Computed values

HSE06 hybrid DFT predicts that AlInSb$_{2}$ in P-4m2, No. 115 (ε$_{biax}$ = -1.6% in the (001) plane) has a strain normal to the (001) plane of 1.558 %.

r2SCAN meta-GGA gives VTiSi$_{2}$ in Pmc2$_{1}$, No. 26 a density of states within about 0.2 eV of the Fermi level of 0.613 states/eV per atom.

PET-MAD-S 1.6 (machine-learned potential) predicts that La$_{2}$CdN$_{2}$ in I4/mmm, No. 139 (remark: doubtful: it relaxed to a cell whose proportions differ from the given one's by over 8%) has an elastic constant C44 of 39.26 GPa, a Poisson's ratio (Hill average) of 0.230, a longitudinal speed of sound in a polycrystal of 4.261 km/s, a transverse speed of sound in a polycrystal of 2.523 km/s and an elastic Debye temperature of 305.8 K.

r2SCAN meta-GGA gives SnLa$_{2}$SrO$_{6}$ in R-3, No. 148 (ε = -4.5% along [11-20], all other strain components zero) an energy relative to the unstrained cell of 21.53 meV/atom and a uniaxial stress, positive in tension of -10.02 GPa.

vdW-DF3-opt1 gives LaCaCsBr$_{6}$ in P312, No. 149 (remark: doubtful: it relaxed to a cell whose proportions differ from the given one's by over 8%) a calculated band gap of 4.4 eV.

GAM gives Ni$_{4}$YSi in Cmmm, No. 65 an energy of formation of -0.6 eV/atom.

r2SCAN meta-GGA predicts that GeSnO4 in P2/c has an elastic Debye temperature of 623.6 K.

r2SCAN+D3(BJ) gives baddeleyite-type NbNO in P2$_{1}$/c, No. 14 (ε$_{biax}$ = +1% in the (010) plane) a volume of 11 Å³/atom. When unstrained NbNO (P21/c) is measured, the volume is 10.65 Å³/atom (diffraction).

DFT-LDA gives HfAgGa in P-6m2 a density of states within about 0.2 eV of the Fermi level of 0.568 states/eV per atom and a mean Fermi velocity of 4.524 10⁵ m/s.

MACE-MPA-0 (machine-learned potential) predicts that CsLiSO4 in F-43m (remark: without LO-TO splitting) has a top optical phonon of 1066 cm-1.

DFT (PBEsol) predicts that FrGaO2 in I-42d (-3.6% biaxial strain in the (001) plane, other dimensions held) (remark: without LO-TO splitting) has a top optical phonon of 840 cm-1.

HSE06 hybrid DFT gives InSn$_{2}$Au in I-4m2, No. 119 an energy of formation of 0.1 eV/atom.

r2SCAN+D4 predicts that antifluorite Mg$_{2}$C ((001) plane strained biaxially by +3%, remaining dimensions unchanged) (remark: without LO-TO splitting) has a top optical phonon of 389 cm-1.

DFT (PBEsol) gives GaZn$_{2}$NaO$_{4}$ in I-42m, No. 121 a hole mass (harmonic mean over directions) of 0.671 m_e, a shear modulus (Hill average) of 34.65 GPa, a Young's modulus (Hill average) of 94.38 GPa, an elastic constant C11 of 165.6 GPa, an elastic constant C12 of 101.5 GPa and an elastic constant C13 of 106.4 GPa.

r2SCAN meta-GGA gives BiCa$_{2}$Sb$_{2}$ in Immm, No. 71 (ε$_{biax}$ = +1.2% in the (100) plane) a density of states within about 0.2 eV of the Fermi level of 0.413 states/eV per atom, an energy relative to the unstrained cell of 1.911 meV/atom and a mean in-plane stress, positive in tension of 0.764 GPa.

r2SCAN+rVV10 gives FeAgO$_{2}$ in I-42d, No. 122 a largest spin moment on one atom of 3.663 μB.